Calculated properties

CaC4O4 in I41/amd, +1.6% uniaxial strain along [100], other dimensions held / TM / theoretical band gap: 4.1 eV
Ir4ZnGa3 in R-3m / HSE03 / theoretical band gap: 0.0 eV
ferroelectric LiTaO3 in R3c, +2.25% shear strain between [0001] and [11-20] / HSE06 / theoretical band gap: 5.3 eV [measured: unstrained LiTaO3 (R3c): band gap = 4.8 eV (powder, UV-vis diffuse reflectance)]
Ta6CN5 in Amm2 / HSE06 / theoretical band gap: 0.0 eV
manganese(III) fluoride (MnF3) in C2/c, spins parallel / r²SCAN-L / theoretical band gap: 0.0 eV
carbon ditelluride (CTe2) in Pbcn, -1.6% biaxial strain in the (001) plane / HSEsol / theoretical band gap: 1.4 eV
Zr2InN in P63/mmc, -1.6% biaxial strain in the (0001) plane / HISS / theoretical band gap: 0.0 eV
LaCe2Fe3Ge9 in Fmm2, +1.5% biaxial strain in the (001) plane, other dimensions held / HSE06 / theoretical band gap: 0.0 eV
CaIrAl4Si2 in P4/mmm, +3.6% shear strain between [100] and [001] / HSE06 / theoretical band gap: 0.0 eV
Au7AgPdSn3 in Imm2 / optB88-vdW / theoretical band gap: 0.0 eV
KNaSrCaBr6 in R3 / CAM-B3LYP / theoretical band gap: 8.5 eV
Na2H16SO12 in P-1, +2.25% biaxial strain in the (001) plane, other dimensions held / DD-RSH-CAM / theoretical band gap: 10.5 eV
InAu2Sb in Pm / HSE06 / theoretical band gap: 0.0 eV
anatase titanium dioxide in I4_1/amd, +1.5% shear strain between [001] and [110] / HSE06 / theoretical band gap: 3.7 eV [measured: unstrained TiO2 (anatase, I41/amd): band gap = 3.18 eV]
NaAlSnPbO6 in R3 / HSE06 / theoretical band gap: 2.4 eV
Pb3MgSe4 in R-3m, +1.5% uniaxial strain along [1-100], other dimensions held / r2SCAN / theoretical band gap: 0.7 eV